DFT results

| Compound | Symmetry | System | Method | Volume [Å³/atom] | lab value |
|---|---|---|---|---|---|
| MnCo | P-6m2 | - | MACE-MPA-0 (machine-learned potential) | 10 | - |
| orthorhombic NbTa2VC4 | Pmm2 | uniaxial strain ε = -2.25% along [100] | LDA | 10 | - |
| monoclinic Sn2In2Cu | C2/c | uniaxial strain ε = -4.5% along [010] | MACE-MPA-0 (machine-learned potential) | 24 | - |
| hexagonal AlBiSc2O6 | P-6m2 | - | MACE-MPA-0+D3(BJ) (machine-learned potential) | 13 | - |
| delta′-NbN | P63/mmc | started as P63/mmc (form 2) | PBEsol | 10 | volume = 10.55 Å³/atom (diffraction) |
| cubic Ag2SeBr6 | Fm-3m | - | r2SCAN | 28 | - |
| orthorhombic perovskite TiBaO3 | - | - | PBEsol | 13 | volume = 12.85 Å³/atom (diffraction) |
| rhombohedral BiAsSTe2 | R3m | - | r2SCAN+rVV10 | 29 | - |
| tetragonal NbTiSr2O6 | P4/mmm | P = 2 GPa | MACE-MPA-0 (machine-learned potential) | 13 | - |
| rhombohedral Ga2InP3 | R3 | - | PBEsol | 22 | - |
| tetragonal ordered Sn0.0625Ge0.0625Si0.875 | P-4m2 | - | r2SCAN | 21 | - |
| MgZn2O3 | Cmc21 | +1.5% biaxial strain in the (001) plane | PBE | 13 | - |
| SnSi9 | R3m | - | PBE | 22 | - |
| Sc3Ga2N5 | R-3m | - | PBE | 11 | - |
| monoclinic V3HfSi4 | Pm | - | LDA | 14 | - |
| ZrScInC | P-6m2 | -1% biaxial strain in the (10-10) plane | r2SCAN | 18 | - |
| Li7TaO6 | R3 | +4.5% uniaxial strain along [0001] | LDA | 9 | - |
| Ti2C | Fd-3m | - | PET-OMat-S (machine-learned potential) | 13 | - |
| rock-salt HfN | Fm-3m | - | PBE | 12 | volume = 11.53 Å³/atom (diffraction) |
| tetragonal InCuCs2Br6 | I4/mmm | - | PBE | 35 | - |
| tetragonal ordered Hf0.5Zr0.5Al3 | I4mm | - | PET-OMat-S (machine-learned potential) | 17 | - |
| monoclinic Ti2SrBaO6 | Pm | +2.4% biaxial strain parallel to (001) | CHGNet 0.3.0 (machine-learned potential) | 13 | - |
| Li2TeO3 | Cc | - | LDA | 12 | Li2TeO3 (C2/m): volume = 27.53 Å³/atom (diffraction) |
| LiPdAl2 | Fm-3m | - | SCAN | 14 | volume = 13.81 Å³/atom (diffraction) |